DFT results

r2SCAN run on Zr8Sb (I4/mmm) finished: ωp = 2.95 eV, root-mean-square Fermi velocity = 2.79 ×10⁵ m/s, ρ0λ product = 17.5 ×10⁻¹⁶ Ω m², lowest free-carrier plasma energy = 2.91 eV, ωp,max = 2.96 eV, ρ0λ along the best axis = 16.8 ×10⁻¹⁶ Ω m²
r2SCAN run on AmNi2GeP (I4mm) finished: ωp = 3.26 eV, root-mean-square Fermi velocity = 2.94 ×10⁵ m/s, ρ0λ product = 14.6 ×10⁻¹⁶ Ω m², lowest free-carrier plasma energy = 2.50 eV, ωp,max = 3.58 eV, ρ0λ along the best axis = 12.7 ×10⁻¹⁶ Ω m²
r2SCAN run on LaV2Al20 (Fd-3m) finished: ωp = 2.79 eV, root-mean-square Fermi velocity = 4.11 ×10⁵ m/s, ρ0λ product = 28.3 ×10⁻¹⁶ Ω m²
r2SCAN run on Ba2LaAg2TaO8 (P4/mmm) finished: ωp = 3.20 eV, root-mean-square Fermi velocity = 7.35 ×10⁵ m/s, ρ0λ product = 38.3 ×10⁻¹⁶ Ω m², lowest free-carrier plasma energy = 0.48 eV, ωp,max = 3.91 eV, ρ0λ along the best axis = 26.0 ×10⁻¹⁶ Ω m²
r2SCAN run on Eu2Sc2Sn2O (I4/mmm) finished: ωp = 1.05 eV, root-mean-square Fermi velocity = 2.74 ×10⁵ m/s, ρ0λ product = 135 ×10⁻¹⁶ Ω m², lowest free-carrier plasma energy = 0.83 eV, ωp,max = 1.14 eV, ρ0λ along the best axis = 118 ×10⁻¹⁶ Ω m²
r2SCAN run on YAl5 (P6322) finished: ωp = 4.09 eV, root-mean-square Fermi velocity = 5.73 ×10⁵ m/s, ρ0λ product = 18.6 ×10⁻¹⁶ Ω m², lowest free-carrier plasma energy = 3.19 eV, ωp,max = 4.47 eV, ρ0λ along the best axis = 16.2 ×10⁻¹⁶ Ω m²
r2SCAN+rVV10 run on NaBi (P4/mmm) finished: ωp = 7.76 eV, root-mean-square Fermi velocity = 14.1 ×10⁵ m/s, ρ0λ product = 12.5 ×10⁻¹⁶ Ω m², lowest free-carrier plasma energy = 3.52 eV, ωp,max = 9.17 eV, ρ0λ along the best axis = 9.44 ×10⁻¹⁶ Ω m²
r2SCAN run on ZrTaFe (Amm2) finished: ωp = 1.72 eV, root-mean-square Fermi velocity = 1.70 ×10⁵ m/s, ρ0λ product = 31.1 ×10⁻¹⁶ Ω m², lowest free-carrier plasma energy = 0.86 eV, ωp,max = 2.04 eV, ρ0λ along the best axis = 23.1 ×10⁻¹⁶ Ω m²
r2SCAN run on Gd3Pt2Tl3 (P-62m) finished: ωp = 2.96 eV, root-mean-square Fermi velocity = 3.90 ×10⁵ m/s, ρ0λ product = 24.6 ×10⁻¹⁶ Ω m², lowest free-carrier plasma energy = 2.30 eV, ωp,max = 3.97 eV, ρ0λ along the best axis = 15.2 ×10⁻¹⁶ Ω m²
r2SCAN run on Nb3W2B6 (Cmmm) finished: ωp = 5.40 eV, root-mean-square Fermi velocity = 5.82 ×10⁵ m/s, ρ0λ product = 10.6 ×10⁻¹⁶ Ω m², lowest free-carrier plasma energy = 4.56 eV, ωp,max = 5.89 eV, ρ0λ along the best axis = 8.68 ×10⁻¹⁶ Ω m²
r2SCAN run on CaMnPdAs2 (I-4m2) finished: ωp = 3.62 eV, root-mean-square Fermi velocity = 4.58 ×10⁵ m/s, ρ0λ product = 19.7 ×10⁻¹⁶ Ω m², lowest free-carrier plasma energy = 3.45 eV, ωp,max = 3.93 eV, ρ0λ along the best axis = 16.5 ×10⁻¹⁶ Ω m²
r2SCAN run on Rh5Zn4Si (P4/mmm) finished: ωp = 5.15 eV, root-mean-square Fermi velocity = 6.70 ×10⁵ m/s, ρ0λ product = 12.8 ×10⁻¹⁶ Ω m², lowest free-carrier plasma energy = 3.73 eV, ωp,max = 5.73 eV, ρ0λ along the best axis = 10.3 ×10⁻¹⁶ Ω m²
r2SCAN run on Fe5Ni4 (I4/mmm) finished: ωp = 6.14 eV, root-mean-square Fermi velocity = 6.42 ×10⁵ m/s, ρ0λ product = 11.0 ×10⁻¹⁶ Ω m², lowest free-carrier plasma energy = 6.14 eV, ωp,max = 6.15 eV, ρ0λ along the best axis = 10.9 ×10⁻¹⁶ Ω m²
r2SCAN run on La3CoSn7 (Amm2) finished: ωp = 3.13 eV, root-mean-square Fermi velocity = 5.19 ×10⁵ m/s, ρ0λ product = 28.1 ×10⁻¹⁶ Ω m², lowest free-carrier plasma energy = 1.58 eV, ωp,max = 3.79 eV, ρ0λ along the best axis = 20.2 ×10⁻¹⁶ Ω m²
r2SCAN run on VPd6Cd (P4/mmm) finished: ωp = 3.30 eV, root-mean-square Fermi velocity = 3.13 ×10⁵ m/s, ρ0λ product = 16.0 ×10⁻¹⁶ Ω m², lowest free-carrier plasma energy = 2.47 eV, ωp,max = 3.65 eV, ρ0λ along the best axis = 13.8 ×10⁻¹⁶ Ω m²
r2SCAN run on Ca2Ir4Ga3Sn (P-4m2) finished: ωp = 4.15 eV, root-mean-square Fermi velocity = 5.67 ×10⁵ m/s, ρ0λ product = 16.6 ×10⁻¹⁶ Ω m², lowest free-carrier plasma energy = 2.90 eV, ωp,max = 4.65 eV, ρ0λ along the best axis = 13.2 ×10⁻¹⁶ Ω m²
r2SCAN run on BaPt4Al6 (P-6m2) finished: ωp = 4.52 eV, root-mean-square Fermi velocity = 6.29 ×10⁵ m/s, ρ0λ product = 16.7 ×10⁻¹⁶ Ω m², lowest free-carrier plasma energy = 3.10 eV, ωp,max = 6.47 eV, ρ0λ along the best axis = 8.83 ×10⁻¹⁶ Ω m²
r2SCAN run on Y6IrS5 (C2/m) finished: ωp = 2.26 eV, root-mean-square Fermi velocity = 2.63 ×10⁵ m/s, ρ0λ product = 26.8 ×10⁻¹⁶ Ω m², lowest free-carrier plasma energy = 1.98 eV, ωp,max = 2.40 eV, ρ0λ along the best axis = 23.6 ×10⁻¹⁶ Ω m²
r2SCAN run on VRuIr (Cmcm) finished: ωp = 5.03 eV, root-mean-square Fermi velocity = 3.70 ×10⁵ m/s, ρ0λ product = 7.94 ×10⁻¹⁶ Ω m², lowest free-carrier plasma energy = 4.23 eV, ωp,max = 5.92 eV, ρ0λ along the best axis = 5.70 ×10⁻¹⁶ Ω m²
r2SCAN run on BaNiCuSi (P-3m1) finished: ωp = 4.39 eV, root-mean-square Fermi velocity = 6.21 ×10⁵ m/s, ρ0λ product = 17.3 ×10⁻¹⁶ Ω m², lowest free-carrier plasma energy = 1.50 eV, ωp,max = 5.27 eV, ρ0λ along the best axis = 12.3 ×10⁻¹⁶ Ω m²
r2SCAN+rVV10 run on Sn4As3 (R-3m) finished: ωp = 5.08 eV, root-mean-square Fermi velocity = 9.39 ×10⁵ m/s, ρ0λ product = 19.0 ×10⁻¹⁶ Ω m², lowest free-carrier plasma energy = 3.86 eV, ωp,max = 5.59 eV, ρ0λ along the best axis = 16.1 ×10⁻¹⁶ Ω m²
r2SCAN run on CaZrB4 (P6/mmm) finished: ωp = 4.29 eV, root-mean-square Fermi velocity = 5.26 ×10⁵ m/s, ρ0λ product = 15.7 ×10⁻¹⁶ Ω m², lowest free-carrier plasma energy = 3.66 eV, ωp,max = 4.58 eV, ρ0λ along the best axis = 14.0 ×10⁻¹⁶ Ω m²
r2SCAN run on Ca3Mg4Pd4 (Immm) finished: ωp = 4.05 eV, root-mean-square Fermi velocity = 5.73 ×10⁵ m/s, ρ0λ product = 18.8 ×10⁻¹⁶ Ω m², lowest free-carrier plasma energy = 3.56 eV, ωp,max = 4.49 eV, ρ0λ along the best axis = 15.4 ×10⁻¹⁶ Ω m²
r2SCAN run on BaSi6 (Cmcm) finished: ωp = 4.39 eV, root-mean-square Fermi velocity = 6.64 ×10⁵ m/s, ρ0λ product = 19.4 ×10⁻¹⁶ Ω m², lowest free-carrier plasma energy = 2.41 eV, ωp,max = 6.70 eV, ρ0λ along the best axis = 9.57 ×10⁻¹⁶ Ω m²
r2SCAN run on La2PdAg3 (Pmm2) finished: ωp = 4.08 eV, root-mean-square Fermi velocity = 4.48 ×10⁵ m/s, ρ0λ product = 14.3 ×10⁻¹⁶ Ω m², lowest free-carrier plasma energy = 3.40 eV, ωp,max = 4.43 eV, ρ0λ along the best axis = 12.4 ×10⁻¹⁶ Ω m²
r2SCAN+rVV10 run on 2H-NbSe2 (P63/mmc) finished: ωp = 1.58 eV, root-mean-square Fermi velocity = 2.59 ×10⁵ m/s, ρ0λ product = 58.2 ×10⁻¹⁶ Ω m², lowest free-carrier plasma energy = 1.46 eV, ωp,max = 1.64 eV, ρ0λ along the best axis = 55.9 ×10⁻¹⁶ Ω m²; vs expt.: plasma energy = 2.71 eV (in the basal plane, conductivity sum rule to 8)
r2SCAN run on Hf4CAs2N (P-3m1) finished: ωp = 3.96 eV, root-mean-square Fermi velocity = 5.44 ×10⁵ m/s, ρ0λ product = 17.5 ×10⁻¹⁶ Ω m², lowest free-carrier plasma energy = 2.73 eV, ωp,max = 4.45 eV, ρ0λ along the best axis = 14.3 ×10⁻¹⁶ Ω m²
r2SCAN run on In2Ga (I4/mcm) finished: ωp = 8.55 eV, root-mean-square Fermi velocity = 13.1 ×10⁵ m/s, ρ0λ product = 9.11 ×10⁻¹⁶ Ω m², lowest free-carrier plasma energy = 8.44 eV, ωp,max = 8.75 eV, ρ0λ along the best axis = 8.75 ×10⁻¹⁶ Ω m²
r2SCAN run on Y2Ag3SnS6 (C2/m) finished: ωp = 1.92 eV, root-mean-square Fermi velocity = 4.16 ×10⁵ m/s, ρ0λ product = 58.1 ×10⁻¹⁶ Ω m², lowest free-carrier plasma energy = 1.22 eV, ωp,max = 2.24 eV, ρ0λ along the best axis = 46.1 ×10⁻¹⁶ Ω m²
r2SCAN run on YRu2IrC (P4/mmm) finished: ωp = 4.49 eV, root-mean-square Fermi velocity = 5.78 ×10⁵ m/s, ρ0λ product = 14.6 ×10⁻¹⁶ Ω m², lowest free-carrier plasma energy = 3.99 eV, ωp,max = 4.72 eV, ρ0λ along the best axis = 13.4 ×10⁻¹⁶ Ω m²
r2SCAN run on ScPt2Si (Cmcm) finished: ωp = 3.73 eV, root-mean-square Fermi velocity = 5.92 ×10⁵ m/s, ρ0λ product = 22.5 ×10⁻¹⁶ Ω m², lowest free-carrier plasma energy = 2.87 eV, ωp,max = 5.00 eV, ρ0λ along the best axis = 13.2 ×10⁻¹⁶ Ω m²
r2SCAN run on ordered SrAg3Ga0.5Al0.5 (C2/m) finished: ωp = 3.75 eV, root-mean-square Fermi velocity = 6.37 ×10⁵ m/s, ρ0λ product = 23.4 ×10⁻¹⁶ Ω m², lowest free-carrier plasma energy = 3.63 eV, ωp,max = 3.86 eV, ρ0λ along the best axis = 21.6 ×10⁻¹⁶ Ω m²